HISS run on CdSrBaB2O6 in Cm finished: atomic volume = 12.9 Å3/atom
r²SCAN+D3(BJ) run on PtMoS2Se2 in P-6m2 finished: atomic volume = 19.9 Å3/atom
r2SCAN run on GaIn2Te2Se in P-3m1, -1.5% isotropic strain within the (11-20) plane finished: atomic volume = 26.4 Å3/atom
PBEsol run on GaAlPt5 in P4/mmm finished: atomic volume = 15.4 Å3/atom
PBEsol run on ordered Ca2SnSe3.5S0.5 in Pm finished: atomic volume = 25.1 Å3/atom
HSE06 run on Al2GaCuIr2Ti3 in Amm2 finished: atomic volume = 14.7 Å3/atom
r2SCAN run on AlZnY2 in Amm2 finished: atomic volume = 24.2 Å3/atom
r2SCAN run on GaAlInP3 in Cc finished: atomic volume = 22.0 Å3/atom
PET-MAD-S 1.6 (machine-learned potential) run on sphalerite-type cadmium telluride, ε_[111] = -0.5%, uniaxial finished: atomic volume = 35.1 Å3/atom [measured: unstrained CdTe (F-43m): volume = 34.01 Å³/atom (diffraction)]
LAK run on Ti5Sc in P-62m finished: atomic volume = 19.1 Å3/atom
PET-OMAD-S (machine-learned potential) run on AlGa2P2As in Imm2, +3% isotropic strain within the (010) plane finished: atomic volume = 21.9 Å3/atom
PET-OMat-S (machine-learned potential) run on LiO in P42/mnm, +1.6% uniaxial strain along [100] finished: atomic volume = 9.9 Å3/atom [measured: unstrained LiO (P63/mmc): volume = 8.37 Å³/atom (diffraction)]